Calculated properties

| formula | space group | system | experimental value | method | remark | result |
|---|---|---|---|---|---|---|
| monoclinic Ga₇InSe₄S₄ | Cm | -2% uniaxial strain along [010] | - | HSE06@PBE | - | computed VBM–CBM gap 1.98 eV |
| monoclinic NiMo₂TiSi₄ | Pm | -2% uniaxial strain along [100] | - | SevenNet-0 (machine-learned potential) | doubtful: it relaxed to a cell whose proportions differ from the given one's by over 8% | average volume per atom 13.7 A^3/atom |
| MnNiCl2I2 | Cm | +2.4% uniaxial strain along [001], other dimensions held | - | rev-vdW-DF2 | - | magnetic moment 1.16 μ_B/atom |
| cubic PbCo | Pm3̄m | - | - | PET-OMat-S (machine-learned potential) | - | average volume per atom 18.2 A^3/atom |
| Al6C3As2 | R-3m | - | - | r2SCAN+rVV10 | - | mean density of states in a window of roughly ±0.4 eV centred on EF 0.120 states/eV per atom |
| wurtzite BeO | P63mc | +2.4% biaxial strain in the (10-10) plane, other dimensions held | - | PBEsol | - | strain energy 12.28 meV per atom; average of the two in-plane principal stresses (tension taken as positive) 11.83 GPa |
| PbMn4SeTe4 | R3m | - | - | LDA | - | E_form 0.07 eV/atom |
| MgP₂SnS₆ | - | 2D form, +1.6% biaxial strain in its plane | - | LDA | - | direction-averaged hole mass mh (harmonic mean) 0.746 m_0; strain energy 3.618 meV per atom; mean in-plane 2D stress (positive = tensile) 1.111 N/m |
| tetragonal TiNbCSi | P4/mmm | - | - | PBE | - | mean density of states in a window of roughly ±0.2 eV centred on EF 0.450 states/eV per atom; Fermi-surface average of vF 4.839 10⁵ m/s |
| rhombohedral TiYO₃ | R3c | - | - | LDA | - | E_form -3.56 eV/atom |
| CrNb3S6 | P6322 | no spin | CrNb3S6 (hexagonal Nb3CoS6 type, P6322): a = 5.741, c = 12.101 Å (powder x-ray diffraction) | PBEsol | - | a-axis length 5.684 angstrom; lattice constant c 11.63 angstrom; D_calc 5.337 g/cm^3; nearest-neighbor distance averaged over all atoms 2.345 angstrom |
| orthorhombic Pt₈Mn₅Fe₃ | Amm2 | - | - | PET-OMat-S (machine-learned potential) | not the ground state; without LO-TO splitting | highest phonon wavenumber at q = 0 (without LO–TO splitting) 261 1/cm |
| Ti3VS8 | P2/m | on the lattice of Hf3VS8 | - | LDA | - | magnetic moment 0.09 μ_B/atom |
| TaNbP2 | Imm2 | +3% biaxial strain in the (001) plane | - | PBE | - | strain energy 32.57 meV per atom; average of the two in-plane principal stresses (tension taken as positive) 10.59 GPa |
| orthorhombic NiCoFe₂B₂ | Fmm2 | - | - | revPBE | - | magnetic moment 0.86 μ_B/atom |
| orthorhombic VCoNaO₄ | Cmcm | - | - | PBE+U | - | maximum atom-resolved spin moment 2.720 Bohr magnetons |
| tetragonal NiIrSr₂O₆ | I4/m | - | - | PBE | - | E_form -1.62 eV/atom |
| ZrMoN2 | R-3m | at 20 GPa | - | r2SCAN | - | ΔV/V0 -5.796 % |
| PtNiAl3 | P3m1 | - | - | r2SCAN | - | mean density of states in a window of roughly ±0.2 eV centred on EF 0.196 states/eV per atom |
| orthorhombic GaIn₂Sb₃ | Imm2 | +0.8% uniaxial strain along [010] | - | PBE | - | strain energy 0.392 meV per atom; σ (uniaxial, tension positive) 0.458 GPa |
| orthorhombic SnAg₂BaS₄ | I222 | - | - | PBEsol | doubtful: the gap is so narrow that the bands may be inverted | effective mass of electrons 0.30 m_0 |
| NbO2 | - | sheet, +0.8% uniaxial strain along a shortest lattice vector | - | PBEsol | doubtful: the cells may differ in a second way, such as a distortion that only some of them made, so their differences needn't come from the stated change | work function 7.07 eV |
| orthorhombic ordered Si₀.₅Ge₀.₂₅Sn₀.₂₅ | Pmm2 | +3% uniaxial strain along [001] | - | PBE | - | computed VBM–CBM gap 0.00 eV |
| cubic zinc oxide (ZnO) | F4̄3m | - | ZnO (P63mc): volume = 11.90 Å³/atom (293 K, diffraction) | PBE | - | average volume per atom 12.3 A^3/atom |